Calculated properties

At the LAK level, a (11-20) slab of BiSb in R3m, #160 (11.2 Å film) shows an electron affinity of 4.15 eV.
At the optB88-vdW level, a (001) slab of wolframite-type TaInO<sub>4</sub> (10.4 Å film) (remark: doubtful: it includes the strain energy of another functional's geometry) shows a surface energy of 1.61 J/m2.
At the WC level, RuSi2 in Fm-3m shows a density of states within about 0.4 eV of the Fermi level of 0.634 states/eV per atom.
At the PBE level, an Al substitutional on Ge (4-fold site) in gamma-Ge<sub>3</sub>N<sub>4</sub> (1 in 12) shows a net spin moment of the cell of 0.987 μB and a largest spin moment on one atom of 0.115 μB.
At the HSE06 level, rock-salt HfN in Fm-3m, #225 shows a calculated band gap of 0.00 eV. Experimentally, it has a band gap of 0 eV (a metal, no gap).
At the PBEsol level, VTiGe<sub>2</sub>Si<sub>2</sub> in F222, #22 shows a density of states within about 0.4 eV of the Fermi level of 0.384 states/eV per atom.
According to RPBE, a neutral Si interstitial in Ge2Si in P3m1 (36-atom cell, Si-rich) (remark: doubtful: it includes the strain energy of another functional's geometry) has a formation energy of 3.75 eV.
At the r2SCAN level, a (010) slab of Cu<sub>2</sub>GeSe<sub>3</sub> in Cc, #9 (5.9 Å film) (remark: doubtful: it includes the strain energy of another functional's geometry) shows a surface energy of 0.37 J/m2.
According to PBEsol, AgCu5Sn2 in Amm2 has a formation energy of 0.01 eV/atom.
According to PBE0@PBE, neutral interstitial O in θ-Al<sub>2</sub>O<sub>3</sub> in C2/m, #12 (30-atom cell) has a calculated widest gap near the Fermi level of 6.965 eV and a calculated gap between filled and empty levels of 6.965 eV. Experimentally, undoped Al2O3 (θ, C2/m) has a band gap of 7.4 eV.
According to r2SCAN, a neutral Al-site vacancy (next to 1 Ir, 3 Mo and 6 Ru) in Al<sub>4</sub>Ir<sub>2</sub>Ru<sub>2</sub>Mo in P3m1, #156 (36-atom cell) has a mean outward shift of the defect site's first shell of neighbours of -0.246 Å and a largest shift of a host atom of 1.150 Å.
According to r2SCAN, the (11-20) surface of PtAu in P-6m2 (7.0 Å film) has a calculated band gap of 0.00 eV. In the lab, bulk Au0.5Pt0.5 (alloy) shows a band gap of 0 eV (metallic, no gap).
At the PET-OMat-S (machine-learned potential) level, a Ga substitutional on Mn in MnMgSeTe in Pm, #6 (1 in 8) shows a substitution energy of -0.08 eV.
At the optB88-vdW level, a sheet of 2H-TaS2 in P63/mmc (1 layer) shows a work function of 6.14 eV. When TaS2 (P63/mmc) is measured, the work function is 5.6 eV.
According to PBE+D3(BJ), CrO<sub>3</sub> in Ama2, #40 has a volume of 14.6 Å³/atom. In experiments on CrO3 (Ama2), the volume is 14.71 Å³/atom (diffraction).
According to PBE, Al substituting for Ge in GeSi5 in P2/m (1 in 4) (remark: doubtful) has a net spin moment of the cell of 0.169 μB and a largest spin moment on one atom of 0.013 μB.
At the PBEsol level, a free-standing 2D crystal of WMo<sub>3</sub>S<sub>4</sub>Se<sub>4</sub> (remark: doubtful) shows an ionization potential of 5.96 eV.
At the PBE+D3(BJ) level, As substituting for S (site 2 of 3) in W2S3Se in P3m1 (1 in 12) shows a lattice constant a of 3.198 Å, a lattice constant c of 12.19 Å, a mean distance from the doped site to its 3 nearest neighbours of 2.524 Å and a change in volume per atom of 0.093 %.
At the PBE+D3(BJ) level, a Cl substitutional on Se (site 2 of 8) in Al<sub>2</sub>Ga<sub>5</sub>InSe<sub>8</sub> in P3m1, #156 (4.17% Cl) shows a lattice constant a of 3.801 Å, a lattice constant c of 32.16 Å, a mean distance from the doped site to its 3 nearest neighbours of 2.563 Å and a change in volume per atom of 0.010 %.
According to PBEsol, a neutral Sb-site vacancy (site 3 of 3) in Ga<sub>2</sub>In<sub>2</sub>AsSb<sub>3</sub> in P1, #1 (32-atom cell, from the pure elements) (remark: doubtful) has a formation energy of 2.30 eV.
According to PET-OMat-S (machine-learned potential), InSc<sub>4</sub>N<sub>5</sub> in I4/m, #87 has a volume of 11.8 Å³/atom.
According to r2SCAN, a neutral Sr vacancy in scheelite-type SrMoO4 in I41/a (24-atom cell) has a net spin moment of the cell of 2 μB and a largest spin moment on one atom of 0.512 μB.
At the PBE level, a neutral In-on-Al antisite defect (site 1 of 2) in Al<sub>2</sub>Ga<sub>2</sub>InSb<sub>5</sub> in Cm, #8 (30-atom cell) shows a mean outward shift of the defect site's first shell of neighbours of 0.128 Å and a largest shift of a host atom of 0.133 Å.
According to PBEsol, a (110) slab of α-WP<sub>2</sub> (8.7 Å film) has a surface energy of 1.60 J/m2.